When ZnGa2HfO6 in P-6m2 is calculated with r2SCAN+D3(BJ), the formation energy is -2.13 eV per atom.
We ran HSE06 on Zr2AgNi3In2 in P-4m2 and found that its volume is 16.4 A^3/atom.
When Hf3CN2 in C2/m is calculated with r2SCAN, the theoretical bandgap is 0.00 eV.
When Tl3AsSe3 in R3m (+1.5% uniaxial strain along [1-100]) is calculated with PBEsol (remark: without LO-TO splitting), the highest phonon wavenumber at q = 0 (without LO–TO splitting) is 233 1/cm.
When LaPdPb2 in Cmcm is calculated with PET-OMAD-S (machine-learned potential), the volume is 26.8 A^3/atom.
We ran PBEsol on Bi3O4I in P4/mmm (remark: doubtful) and found that its directionally averaged hole effective mass (harmonic mean) is 2.761 mₑ.
When COTe in R3m is calculated with RPA@r2SCAN, the formation energy is -0.15 eV per atom.
When Ba2AsBr in R-3m is calculated with PBEsol+D3(BJ), the shear modulus (VRH average) is 19.22 GPa, the VRH-averaged elastic modulus E is 49.09 GPa, the elastic constant C11 is 67.23 GPa, the elastic constant C12 is 21.44 GPa and the elastic constant C13 is 28.98 GPa.
We ran MACE-MPA-0 (machine-learned potential) on LiSb3O4Br2 in Amm2 (-2% (100) biaxial strain) and found that its volume is 17.7 A^3/atom.
When C6H9TlF3NO in P21/c is calculated with rVV10, the formation energy is -0.59 eV per atom.
We ran PBEsol on ordered AuTe0.25Se0.25S1.5 in P1 (with the lattice vectors of Ag4TeSeS6) and found that its strong-absorption onset (α = 10 μm⁻¹) is 1.048 eV, its R(589 nm) is 43.48 %, its refractive index at 589 nm is 3.882, its k at 589 nm is 1.909, its refractive index at 193 nm is 1.627 and its k at 193 nm is 1.803.
When Ba2ZnWO6 in Fm-3m is calculated with r2SCAN (remark: doubtful), the directionally averaged hole effective mass (harmonic mean) is 0.864 mₑ.
When copper difluoride (CuF2) in Cmce is calculated with rMGGAC (remark: not the ground state), the magnetic moment per atom is 0.33 Bohr magnetons per atom.
We ran r2SCAN on BaAl2SnO6 in P4/mmm and found that its volume is 10.7 A^3/atom.
We ran HSE06 on ScCo2 in Fd-3m (remark: doubtful: the cell isn't fully relaxed) and found that its volume is 14.1 A^3/atom. When ScCo2 (Fd-3m) is measured, the volume is 13.63 Å³/atom (diffraction).
When Zr3NbAl2C2 in P-3m1 (P-3m1 chemical order, 17% hetero-pairs) is calculated with PBEsol+DMFT, the largest long-lived d-shell local moment in the paramagnetic state is 0.045 Bohr magnetons, the maximum instantaneous local moment of a d shell is 1.696 Bohr magnetons and the mass enhancement factor is 1.028.
We ran HSEsol on Pb4ZnSeTe4 in R3m and found that its theoretical bandgap is 0.51 eV.
We ran GW (G0W0 from PBEsol) on Cd3S2Te in Cm ((001) in-plane biaxial strain of +4.5%, no out-of-plane cell relaxation) and found that its theoretical Eg^dir is 0.923 eV.
We ran PBEsol on BaCd2Al in Cmcm (with the lattice vectors of BaZn2Al) and found that its electronic DOS in a window of about ±0.2 eV centered on the Fermi energy is 0.480 states/eV per atom.
When W2MnPd9 in P4/mmm is calculated with r2SCAN+rVV10, the magnetic moment per atom is 0.60 Bohr magnetons per atom.
We ran r2SCAN on TiNb3C4 in Pmm2 and found that its electronic DOS in a window of about ±0.2 eV centered on the Fermi energy is 0.436 states/eV per atom.
When AlB2-type chromium diboride in P6/mmm (+2% (0001) biaxial strain) is calculated with AM05, the electronic DOS in a window of about ±0.2 eV centered on the Fermi energy is 0.830 states/eV per atom, the mean Fermi velocity ⟨vF⟩ is 2.822 10⁵ m/s, the spin polarization near the Fermi level is 27.33 %, the maximum local spin moment is 0.212 Bohr magnetons, the strain energy is 10.53 meV/atom and the average in-plane stress (σxx + σyy)/2 (tensile > 0) is 11.91 GPa. When unstrained CrB2 (hexagonal C32 (AlB2-type), P6/mmm) is measured, the ordered moment is 0.5 μB (single crystal, for Cr, neutron scattering).
We ran HSE06 on Cd2Zn5S7 in R3m (remark: doubtful: it includes the strain energy of another functional's geometry) and found that its formation energy is -0.86 eV per atom.
We ran r2SCAN on PbAgTeF in P4/nmm and found that its elastic constant C33 is 66.37 GPa, its elastic constant C44 is 20.24 GPa, its Poisson's ratio (Hill) is 0.344, its aggregate compressional wave velocity VP is 3.126 km s⁻¹, its transverse acoustic velocity vT in polycrystalline form is 1.526 km s⁻¹ and its Debye temperature (elastic) is 180.4 K.